- InGaAl2N4 in Pm, ε_biax = +1.5% in the (010) plane: HSE06@PBE calculated direct gap E_g,dir 2.630 eV
- Zr3Mn8Si in P3m1, +2.4% uniaxial strain along [0001], other dimensions held: GGA-PBEsol (remark: doubtful) calculated VBM–CBM gap 0.00 eV
- BaAlSiH in P3m1: GGA-PBEsol lowest optical phonon frequency at Γ (imaginary shown as negative) 145.8 cm⁻¹
- VSO5 in Pnma: GGA-PBE atomic volume 13.3 Å3/atom [measured: volume = 11.72 Å³/atom (diffraction)]